Simulation summary

Task: estimate the GLLB-SC result for MoSeTe (P63mc) (+1.6% biaxial (0001) strain at constant perpendicular cell length).
Answer: computed band gap 0.91 eV

Task: estimate the HSE06 result for Hg6SeS2Te3 (P31m) (on the lattice of Cd6SeS2Te3).
Answer: computed band gap 0.00 eV

Task: estimate the PBE result for cubic SrSnO3 (Pm-3m) (+1% uniaxial strain along [111]) (remark: doubtful).
Answer: computed band gap 0.89 eV
In experiments on unstrained SrSnO3 (Pnma), the optical gap is 4.1 eV (roughly, an indirect gap, at an unstated temperature).

Q: What does LDA give for TlGeI3 (Cmcm)?
A: The computed band gap is 1.39 eV.

Task: estimate the r2SCAN result for Hf5TaC4 (P-3m1).
Answer: computed band gap 0.00 eV

Task: estimate the LDA result for Si4C3Ge (Amm2) (-2% [001] uniaxial strain).
Answer: computed band gap 0.00 eV

Task: estimate the PBEsol result for LiAgPtSn (F-43m).
Answer: computed band gap 0.00 eV

Task: estimate the PBE+D3(BJ) result for B5NP4 (Cm) (-3% [010] uniaxial strain).
Answer: computed band gap 0.60 eV

Task: estimate the PBE0@PBE result for Y2TaNbO8 (P2).
Answer: computed band gap 6.33 eV

Task: estimate the PBEsol+U result for zinc telluride (ZnTe).
Answer: computed band gap 1.46 eV
Measurements on it find a band gap of 2.2 eV (sphalerite).

Task: estimate the PBE result for NaMn2InTe4 (I-42m) (uniaxial strain ∥ [110]: +4.5%, transverse dimensions constant).
Answer: computed band gap 1.12 eV

Q: What does HSE06@PBE give for CdZnS2 (Cm)?
A: The computed band gap is 2.53 eV.

Task: estimate the HSE06@PBE result for SnSi5N8 (R-3m).
Answer: computed band gap 3.80 eV

Task: estimate the HSE06@PBE result for Mo2SSe2Te (P3m1) (+1.5% biaxial strain in the (0001) plane).
Answer: computed band gap 0.78 eV

Task: estimate the PBE0 result for InGaTe2 (P-6m2).
Answer: computed band gap 1.37 eV

Task: estimate the PBE result for Ti2NiZn (P4/mmm).
Answer: computed band gap 0.00 eV

Q: What does PBE give for Y2ScInN4 (R-3m) (+3% biaxial (10-10) strain at constant perpendicular cell length)?
A: The computed band gap is 0.78 eV.

Task: estimate the HSE06@PBE result for GaBP2 (P3m1) (+0.8% (0001) biaxial strain).
Answer: computed band gap 1.11 eV

Task: estimate the rSCAN result for SiO2 (Pccn).
Answer: computed band gap 6.36 eV
In the lab, SiO2 (phase not stated) shows a band gap of 9.0 eV (indirect).

Q: What does r2SCAN give for Sr2ZrTiO6 (Amm2)?
A: The computed band gap is 3.24 eV.

Q: What does r2SCAN give for antiperovskite Ni3GaC?
A: The computed band gap is 0.00 eV.

Q: What does PBEsol give for YMnCo (Imma) (+2% (001) biaxial strain)?
A: The computed band gap is 0.00 eV.

Task: estimate the PBE+D3(BJ) result for Sb4S3Se3 (Pmc21) (+1.2% [001] uniaxial strain).
Answer: computed band gap 0.86 eV
Experimentally, Sb4S3Se3 (alloy, Pnma) has a band gap of 1.33 eV (nanostructure, optical absorption).

Task: estimate the PBE+D3 result for diindium trioxide (In2O3) (C2/m).
Answer: computed band gap 0.98 eV
Experiment gives In2O3 (Ia-3) a band gap of 2.8 eV (indirect).

Task: estimate the B3LYP result for PbCdSTe (Pmmn).
Answer: computed band gap 0.94 eV

Q: What does PBEsol give for CsCl-type LaZn (Pm-3m) (-1% biaxial strain in the (111) plane)?
A: The computed band gap is 0.00 eV.
In the lab, unstrained LaZn (B2, Pm-3m) shows a band gap of 0 eV (a metal, no gap).

Task: estimate the GW (G₀W₀@PBE) result for galena (lead monosulfide) (+1% (001) biaxial strain).
Answer: computed band gap 0.87 eV
In the lab, unstrained PbS (cubic, Fm-3m) shows a band gap of 0.41 eV (298 K).

Task: estimate the AM05 result for MgZnSe2 (P63mc) (+3.6% biaxial strain in the (0001) plane, other dimensions held).
Answer: computed band gap 1.60 eV

Q: What does HSE06 give for a sheet of ZrSe2?
A: The computed band gap is 1.06 eV.

Q: What does optB88-vdW give for Ga3Ge2 (R-3m)?
A: The computed band gap is 0.00 eV.

Task: estimate the PBEsol result for GeSi2O6 (C2).
Answer: computed band gap 4.68 eV

Task: estimate the HSE06@PBE result for 2H-molybdenum(IV) telluride (uniaxial strain ∥ [11-20]: +2%, transverse dimensions constant).
Answer: computed band gap 1.10 eV
In the lab, unstrained MoTe2 (2H, P63/mmc) shows a band gap of 1.0 eV (bulk, indirect).